Calculated properties

At the vdW-DF-cx level, zinc-blende CuCl (F-43m) (remark: without LO-TO splitting) shows a highest phonon wavenumber at q = 0 (without LO–TO splitting) of 162 cm-1. Experiment gives it a highest zone-centre phonon of 173 cm⁻¹ (single crystal, 80 K, Raman).

At the SCAN level, CsSmCdSe3 (Cmcm) shows a lattice parameter a of 4.324 angstrom, a length of lattice vector b of 16.043 angstrom and a c lattice constant of 11.263 angstrom. When CsSmCdSe3 (Cmcm) is measured, a = 4.3, b = 15.779, c = 11.201 Å (153 K, diffraction, on the paper's own axes).

At the LDA level, rock-salt BaS shows a volume per atom of 31 Å^3/atom. As measured, BaS (Fm-3m) has a volume of 32.58 Å³/atom (diffraction).

According to MS2, I4 Se1 Tl6 (P4/mnc, #128) has a volume per atom of 37 Å^3/atom. Experiment gives it a volume of 37.04 Å³/atom (diffraction).

At the AM05 level, Bi2 Ca1 Mg2 (P-3m1, #164) shows a calculated energy band gap of 0.5 eV.

According to rev-vdW-DF2, Ga1 N1 Ti2 (P6<sub>3</sub>/mmc, #194) has a lattice parameter a of 2.999 angstrom and a c lattice constant of 13.242 angstrom. As measured, it has a = 3.004 Å (hexagonal).

According to r2SCAN+D4, tetragonal Mo5Si3 (I4/mcm) has a lattice parameter a of 9.618 angstrom and a c lattice constant of 4.881 angstrom. In experiments on Mo5Si3 (I4/mcm), a = 9.643, c = 4.91 Å (D8m).

At the r2SCAN0 level, chalcopyrite-type ZnGeP<sub>2</sub> (at the r²SCAN equilibrium geometry) shows a calculated energy band gap of 2.7 eV. Measurements on it find a band gap of 2.0 eV (single crystal, absorption edge and electroreflectance).